{"compound": "PtIn10S10", "space_group": "Pbam", "method": "r2SCAN+rVV10", "n(Pt 5d) per atom summed over filled states": 8.9, "DOS-weighted average of E − E_VBM over occupied Pt 5d states [eV]": -2.99, "n(In 5s) per atom summed over filled states": 1.1, "DOS-weighted average of E − E_VBM over occupied In 5s states [eV]": -4.83, "n(In 5p) per atom summed over filled states": 1.5, "n(S 3p) per atom summed over filled states": 4.6}
{"compound": "Mg3CrN3", "space_group": "Cmcm", "method": "DFT-r2SCAN", "Vzz at the Cr nucleus [×10²¹ V/m²]": 6.68, "asymmetry parameter η of the Cr EFG tensor": 0.03, "magnitude of e²qQ/h at the Cr site [MHz]": 24.2, "Cr NQR frequency ν_NQR (highest line) [MHz]": 12.1}
{"compound": "Ru6Cu3Sb8", "space_group": "P-3m1, trigonal", "system": "99Ru Mössbauer parameters", "method": "DFT-r2SCAN", "average isomer shift relative to Ru metal [mm/s]": -0.54}
{"compound": "BiTeCl", "space_group": "P63mc", "method": "r2SCAN+rVV10", "dE_g/dP [meV/GPa]": -90.2, "calculated slope of Eg versus the natural logarithm of volume [eV]": 1.96, "calculated direct-gap volume deformation potential aV [eV]": 2.47, "K [GPa]": 21.7, "lab value": "bulk modulus 29 GPa (hexagonal layered low-pressure phase, high-pressure powder XRD)"}